Computed values

HSE run on Sb4S5 in P21 finished: calculated minimum vertical gap between the valence and conduction bands = 2.16 eV
HSEsol run on BiRhTe in P213 finished: calculated minimum vertical gap between the valence and conduction bands = 0.67 eV, calculated band-gap energy (incl. SOC) = 0.33 eV, density = 10.82 g/cc, energy relative to the most stable decomposition products = -94 meV/atom [lab value: BiRhTe (pyrite type): density = 10.61 g/cm³ (298 K, X-ray density)]
HSE run on Cu2FeSnSe4 in I-42m finished: calculated minimum vertical gap between the valence and conduction bands = 1.03 eV [lab value: Cu2FeSnSe4 (stannite, I-42m): optical gap = 1.18 eV (approximate, film grown at 400 C, UV-visible spectrophotometry)]
HSE run on BaGeS3 in P21/c finished: calculated minimum vertical gap between the valence and conduction bands = 3.15 eV
r2SCANh run on RbAgHfTe3 in P21/m finished: calculated minimum vertical gap between the valence and conduction bands = 0.97 eV, calculated band-gap energy (incl. SOC) = 0.80 eV, density = 6.34 g/cc, energy relative to the most stable decomposition products = -7 meV/atom
HSE run on mercury cadmium selenide Hg4CdSe5 in I-4m2, No. 119 finished: calculated minimum vertical gap between the valence and conduction bands = 0.12 eV
HSE run on Ca6SiO8 in Fm-3m, No. 225 finished: calculated minimum vertical gap between the valence and conduction bands = 4.52 eV
HSE run on silver zinc indium selenide AgZn2InSe4 in Pmn2_1, No. 31 finished: calculated minimum vertical gap between the valence and conduction bands = 1.60 eV
HSE run on hafnium tin oxide HfSnO4 in Cmmm, No. 65 finished: calculated minimum vertical gap between the valence and conduction bands = 4.12 eV, calculated band-gap energy (incl. SOC) = 4.12 eV
HSE run on SrFeSbO5 in Pbam, No. 55 finished: calculated minimum vertical gap between the valence and conduction bands = 3.15 eV, calculated band-gap energy (incl. SOC) = 3.02 eV
HSE run on scandium gallium oxide Sc4Ga4O11 in P1, No. 1 finished: calculated minimum vertical gap between the valence and conduction bands = 3.00 eV
HSE run on BaAg2GeS4 in I-42m finished: calculated minimum vertical gap between the valence and conduction bands = 2.17 eV, calculated band-gap energy (incl. SOC) = 1.66 eV [lab value: band gap = 2.02 eV (powder, UV-Vis-NIR diffuse reflectance)]
r2SCANh run on Ag2MgGeSe4 in I-4, No. 82 finished: calculated minimum vertical gap between the valence and conduction bands = 1.62 eV, calculated band-gap energy (incl. SOC) = 1.58 eV, density = 5.06 g/cc, energy relative to the most stable decomposition products = 8 meV/atom
r²SCAN run on zinc(II) selenide in P6_3mc, No. 186 finished: calculated minimum vertical gap between the valence and conduction bands = 1.88 eV [lab value: ZnSe (F-43m): band gap = 2.67 eV (300 K, direct)]
HSE run on trivanadium tetrasulfide in C2/m, No. 12 finished: calculated minimum vertical gap between the valence and conduction bands = 0.41 eV
HSE run on wolframite-type scandium niobate in P2/c, No. 13 finished: calculated minimum vertical gap between the valence and conduction bands = 5.16 eV [lab value: band gap = 4.8 eV (monoclinic wolframite-type, powder, UV-vis diffuse reflectance)]
HSE run on orthorhombic bismuth metasilicate in Cmc2_1, No. 36 finished: calculated minimum vertical gap between the valence and conduction bands = 4.06 eV, calculated band-gap energy (incl. SOC) = 3.73 eV, density = 7.74 g/cc, energy relative to the most stable decomposition products = 22 meV/atom
HSE run on gadolinium molybdenum oxide GdMoO5 in P2_1/c, No. 14 finished: calculated minimum vertical gap between the valence and conduction bands = 3.88 eV
HSE run on bismuth tin telluride Bi2Sn3Te6 in R-3m, No. 166 finished: calculated minimum vertical gap between the valence and conduction bands = 0.56 eV, calculated band-gap energy (incl. SOC) = 0.00 eV
r²SCAN run on zinc-blende cadmium selenide finished: calculated minimum vertical gap between the valence and conduction bands = 1.04 eV [lab value: band gap = 1.67 eV (zincblende)]
HSE run on ZnInAsTe in R3m, No. 160 finished: calculated minimum vertical gap between the valence and conduction bands = 0.94 eV, calculated band-gap energy (incl. SOC) = 0.74 eV
HSE run on trirutile zinc antimonate finished: calculated minimum vertical gap between the valence and conduction bands = 2.77 eV [lab value: band gap = 3.31 eV (single crystal, 295 K, UV-vis absorption edge)]
r2SCAN+U run on α-copper iodate finished: calculated minimum vertical gap between the valence and conduction bands = 2.26 eV, calculated band-gap energy (incl. SOC) = 2.23 eV
HSE06+D3 run on 2H-tin(IV) sulfide in P-3m1, No. 164 finished: calculated minimum vertical gap between the valence and conduction bands = 2.84 eV, calculated band-gap energy (incl. SOC) = 2.19 eV, density = 4.65 g/cc, energy relative to the most stable decomposition products = -81 meV/atom [lab value: smallest direct gap = 2.88 eV (CdI2 type, single crystal, forbidden direct transitions, optical absorption), band gap = 2.3 eV (hexagonal), density = 4.5 g/cm³ (hexagonal)]
r2SCAN+rVV10 run on Ag4TeS5 in P-1, No. 2 finished: calculated minimum vertical gap between the valence and conduction bands = 0.88 eV
HSE run on strontium gallium oxide Sr2Ga2O5 in Pbam, No. 55 finished: calculated minimum vertical gap between the valence and conduction bands = 3.45 eV
HSE run on erbium tantalate in C2/c, No. 15 (remark: 4f levels left out) finished: calculated minimum vertical gap between the valence and conduction bands = 5.91 eV, calculated band-gap energy (incl. SOC) = 5.72 eV
HSE run on strontium zinc chloride SrZnCl4 in I4_1/a, No. 88 finished: calculated minimum vertical gap between the valence and conduction bands = 6.06 eV
r2SCAN+U run on copper manganite in P4_332, No. 212 finished: calculated minimum vertical gap between the valence and conduction bands = 0.68 eV
HSE run on calcium metasilicate in C2/c, No. 15 finished: calculated minimum vertical gap between the valence and conduction bands = 6.59 eV
HSE run on thallium(I) trithiocarbonate in C2/c, No. 15 finished: calculated minimum vertical gap between the valence and conduction bands = 2.88 eV, calculated band-gap energy (incl. SOC) = 2.64 eV, density = 4.70 g/cc, energy relative to the most stable decomposition products = 91 meV/atom
HSE run on Ti2SnO6 in P-31m finished: calculated minimum vertical gap between the valence and conduction bands = 3.96 eV